Simulation summary

Formula; Symmetry; Case; Theory; Cell volume per atom [A^3/atom]; experiment
TlBiS2; R-3m; at 2 GPa; DFT-PBEsol; 25; TlBiS2 (R-3m) at ambient pressure: volume = 26.59 Å³/atom (295 K, diffraction)
InBP2; P-4m2; -; PET-OMAD-S (machine-learned potential); 18; -
Li2RhGa; F-43m; -; optB88-vdW; 14; volume = 13.72 Å³/atom (diffraction)
zinc-blende SiGe; F-43m; -; r2SCAN+SOC; 21; -
ScAu2; I4/mmm; -; DFT-PBEsol; 18; -
B3 ZnO; -; -1.2% uniaxial deformation along [110]; MACE-MPA-0 (machine-learned potential); 12; unstrained ZnO (P63mc): volume = 11.90 Å³/atom (298 K, diffraction)
VZrC2; R-3m; -; DFT (r2SCAN); 11; -
B1 LaS; -; at 1.5 GPa; PBE+D3; 24; LaS (Fm-3m) at ambient pressure: volume = 25.08 Å³/atom (diffraction)
WNb; Pm-3m; -; DFT (r2SCAN); 17; -
CdPb3F8; Pm-3m; -; PET-OMAD-S (machine-learned potential); 16; -
antifluorite Mg2Si; -; (001) plane strained biaxially by -2.25%; DFT (r2SCAN); 20; unstrained Mg2Si (Fm-3m): volume = 21.22 Å³/atom (diffraction)
rhombohedral LaAlO3; -; at 6 GPa; PET-OMAD-S (machine-learned potential); 11; LaAlO3 (R-3c) at ambient pressure: volume = 10.85 Å³/atom (diffraction)